Calculated properties

When unstrained Sb2SeTe2 (R-3m) is measured, the volume is 30.32 Å³/atom (302 K, diffraction). At the PBE+D3(BJ) level, tetradymite-type Sb₂SeTe₂ ((0001)-plane biaxial strain: -1.6%) shows a mean atomic volume of 29 Å³/atom. In experiments on ZrCl3 (C2/m), the volume is 40.84 Å³/atom (diffraction). According to rev-vdW-DF2, ZrCl₃ (P6₃/mcm) has a mean atomic volume of 26 Å³/atom. At the PBE level, KLaHf2O6 (P4/mmm) shows a mean atomic volume of 14 Å³/atom. According to PBEsol, TiW3 (C2/m) (-1% uniaxial strain along [010]) has a mean atomic volume of 16 Å³/atom.